Q: What does rev-vdW-DF2 give for ordered PdSe₀.₅S₁.₅ (Pc)?
A: The shortest distance from S to its first shell of neighbours is 2.099 Å and the longest distance from S to its first shell of neighbours is 2.347 Å.

Q: What does PBE+U give for Na₂V₆O₁₅ (Cm)?
A: The energy of formation is -2.4 eV per atom.

Task: estimate the SevenNet-l3i5 (machine-learned potential) result for TiV₂NbO₈ (Pmmm) (-0.8% uniaxial strain along [100]).
Answer: energy relative to the unstrained cell 0.530 meV/atom and uniaxial stress, positive in tension -1.884 GPa

Task: estimate the GGA-PBEsol result for ordered Sn₀.₅Si₀.₅O₂ (F4̄3m).
Answer: lowest optical phonon at the zone centre (negative if imaginary) -123.9 cm⁻¹

Task: estimate the AM05 result for AuCu₅Sn₆ (P3̄m1) (+1.5% uniaxial strain along [0001], other dimensions held).
Answer: density of states within about 0.4 eV of the Fermi level 0.324 states/eV per atom, energy relative to the unstrained cell 2.267 meV/atom and uniaxial stress, positive in tension 2.347 GPa

Task: estimate the PBE+D3(BJ) result for Ge₂CO₂ (I4̄m2) (-3% biaxial strain in the (001) plane).
Answer: volume 12 Å³ per atom

Task: estimate the PET-MAD-S 1.6 (machine-learned potential) result for TaW₂MoSi₈ (P2/m).
Answer: shear modulus (Hill average) 161.8 GPa, Young's modulus (Hill average) 374.7 GPa, Poisson's ratio (Hill average) 0.157, longitudinal speed of sound in a polycrystal 6.696 km/s, transverse speed of sound in a polycrystal 4.270 km/s and elastic Debye temperature 586.1 K

Task: estimate the r²SCAN result for Ti₂WGe₆ (C222) (+3% biaxial strain in the (001) plane).
Answer: density of states within about 0.2 eV of the Fermi level 0.297 states/eV per atom, energy relative to the unstrained cell 24.16 meV/atom and mean in-plane stress, positive in tension 7.918 GPa

Q: What does MACE-MPA-0 (machine-learned potential) give for BAlNAs (Pmc2₁)?
A: The shear modulus (Hill average) is 37.02 GPa, the Young's modulus (Hill average) is 98.19 GPa, the Poisson's ratio (Hill average) is 0.326, the longitudinal speed of sound in a polycrystal is 5.982 km/s, the transverse speed of sound in a polycrystal is 3.038 km/s and the elastic Debye temperature is 429.8 K.

Q: What does PET-OMat-S (machine-learned potential) give for Al (Fm3̄m) (at 3 GPa)?
A: The volume is 16 Å³ per atom.
As measured, Al (Fm-3m) at ambient pressure has a volume of 16.60 Å³/atom (diffraction).

Q: What does PW91 give for PdNi₂ (C2/c) (-1.6% biaxial strain in the (010) plane)?
A: The net moment is 0.5 μB per atom.

Task: estimate the GGA-PBE result for Nd₂Mn₃FeGe₄ (P4̄m2).
Answer: lattice constant a 3.998 Å and lattice constant c 10.95 Å

Q: What does EAM (force field) give for Co₃Pd (R3̄m) (-3% biaxial strain in the (0001) plane)?
A: The volume is 12 Å³ per atom.

Q: What does GGA-PBE give for a 2D slab of Pt₃Ge₅S₃Se₅?
A: The work function is 4.2 eV.

Q: What does GGA-PBEsol give for CaBe2N2 (P-3m1)?
A: The volume is 9 Å³ per atom.
As measured, CaBe2N2 (I4/mcm) has a volume of 10.64 Å³/atom (diffraction).

Q: What does GGA-PBEsol give for Pb₃SnSe₄ (Cmmm)?
A: The density is 7.870 g/cm³, the mean distance to the nearest neighbour is 3.014 Å, the lattice constant a is 8.582 Å, the lattice constant b is 12.12 Å, the lattice constant c is 4.284 Å and the mean distance from the Se site to its 6 nearest neighbours is 3.032 Å.

Task: estimate the GGA-PBE result for Ni3Pd (C2/m).
Answer: density of states within about 0.2 eV of the Fermi level 1.490 states/eV per atom, spin polarisation near the Fermi level -79.12 % and largest spin moment on one atom 0.741 μB

Task: estimate the GGA-PBEsol result for cubic BaTiO3 (Pm-3m).
Answer: mean electron mass 0.57 electron masses
When BaTiO3 (phase not stated) is measured, the electron mass is 10 m_e (smallest effective mass, slightly oxygen-deficient).

Q: What does r2SCAN+rVV10 give for NbWSe₄ (P6̄m2) (-1.5% uniaxial strain along [1-100])?
A: The density of states within about 0.2 eV of the Fermi level is 0.437 states/eV per atom, the energy relative to the unstrained cell is 2.424 meV/atom and the uniaxial stress, positive in tension is -2.404 GPa.

Task: estimate the r2SCAN+rVV10 result for Co₂HfGa₂ (I4/mmm) (remark: doubtful: it includes the strain energy of another functional's geometry).
Answer: energy of formation -0.2 eV per atom

Task: estimate the GGA-PBEsol result for β′-AgZn (Pm3̄m) (-0.75% biaxial strain in the (001) plane).
Answer: volume 15 Å³ per atom
In the lab, unstrained AgZn (Pm-3m) shows a volume of 15.72 Å³/atom (diffraction).

Q: What does r²SCAN give for Hf₂ZrGeO₈ (Cm)?
A: The energy of formation is -3.3 eV per atom.

Task: estimate the DFT-LDA result for KCuNbN₂ (P4̄m2).
Answer: density of states within about 0.2 eV of the Fermi level 0.499 states/eV per atom

Task: estimate the PBEsol0 result for In₃P₂Sb (C222) (remark: doubtful: it includes the strain energy of another functional's geometry).
Answer: energy relative to the I-4m2 order 6.936 meV/atom